Calculated properties

formula  symmetry  case  method  computed band gap [eV]  measured
BiLa2O4SbTe2  Amm2  -  HSE12  1.56  -
GaMg4Zn  P4/mmm  uniaxial strain ∥ [100]: +3%  HSE06  0.00  -
anti-ReO3-type NNa3  -  -  HSE06  0.00  -
tetragonal O3SrTi  I4/mcm  -0.75% (110) biaxial strain  PBEsol  1.97  unstrained O3SrTi (perovskite, I4/mcm): band gap 3.22 eV (single crystal, 8 K, photoluminescence)
Bi2GeS2Te2  Pmm2  external pressure of 0.5 GPa  r2SCAN+SOC  0.00  -
arsenopyrite-type RhSb2  -  +2.4% strain along the [100] axis, no transverse cell relaxation  HSE06  0.00  -
Ga2O2Sn5Zr  Amm2  -  r2SCAN+D3(BJ)-ATM  0.00  -
AsBaO6Sb  P-31m  -  evGW0@PBEsol  5.36  -
Ba2WO5  Pnma  +1.5% shear strain between [001] and [100]  HSE06  4.30  unstrained Ba2WO5 (Pnma): band gap 3.9 eV (powder, UV-vis diffuse reflectance)
Mo2Se2TaTe4  P3m1  -  HSE06  0.00  -
InGa5Al2P2As6  Fmm2  -4.5% biaxial strain in the (001) plane  PBEsol  0.76  -
CdMg3S3Te  R3m  -  HSEsol  2.39  -
ClGaS  Amm2  +0.75% (001) biaxial strain  HSE12  4.20  -
AuNi2InSn4  P-3m1  -0.5% biaxial strain in the (11-20) plane  HSE12  0.00  -
Al3BN4  P-6m2  -  HSE06  3.49  -
Al3Cu10Ni  P3m1  -  vdW-DF3-opt1  0.00  -